Computed values

crystal  space group  functional  result  experiment
RbSrTmBr6  No. 163  r²SCAN+rVV10  density of states effective mass for electrons 7.3 m_0; CB effective density of states at 300 K 5e+20 cm⁻³; energy of the next conduction band above the lowest one 0.00 eV; mh 5.4 m_0; hole DOS effective mass 11 m_0; effective DOS Nv (T = 300 K) 9.7e+20 cm⁻³  -
GdVF6  No. 225  HSE06  computed direct band gap 3.73 eV  -
MnNi4Zn  No. 12  r²SCAN  shortest Ni–Ni bond length 2.49 angstrom; nearest-neighbour bond length d(Ni–Zn) 2.49 angstrom; nearest-neighbour bond length d(Mn–Ni) 2.51 angstrom  -
Tl2RhF5  C2/c  r²SCAN  ΔE_hull 2 meV atom⁻¹; energy of cohesion 3.67 eV atom⁻¹; ρ 7.39 g/cc; ΔEf with SOC -1.873 eV atom⁻¹  -
Nb2Cr4Zn3C3  No. 15  r²SCAN  density of states at the Fermi level 0.25 per eV per atom  -
TlBiF4  No. 11  r²SCAN shifted to the HSE06 gap  photon energy hν at the 1 per micron onset of direct absorption 4.98 eV; computed absorption onset relative to the band gap 0.23 eV; photon energy hν at the 10 per micron onset of direct absorption 4.99 eV; direct optical absorption coefficient α at λ = 589 nm 0.00 per μm; ideal PCE at 0.5 μm absorber thickness (direct transitions only) 0.0 %  -
LaPt6B2  P6/mmm  r²SCAN  ΔHf -0.8 eV atom⁻¹  -
TiCuGaSi  No. 129  r²SCAN  unscreened plasma energy of the conduction electrons 4.76 eV; smallest eigenvalue of the unscreened plasma frequency tensor 4.02 eV; lowest-energy plasmon 17.08 eV; solar absorptance at zero transmittance 43 %; light transmittance τv of a 10 nm layer 25 %; width of the hyperbolic frequency range 0.00 eV  -
cuspidine-type Pr4Ga2O9  -  r²SCAN  atomic volume 16 Å³/atom  volume 15.62 Å³/atom (295 K, diffraction)
La4Sb2N2Se  No. 12  r²SCAN+rVV10  CIE 1976 lightness 63; color coordinate a* -1; CIELAB b* -4; C*ab 4  -
Rh2PdB2  Cc  r²SCAN  ΔHf -0.3 eV atom⁻¹  -
Cs2SeI  No. 139  r²SCAN+rVV10  ΔHf -1.4 eV atom⁻¹  -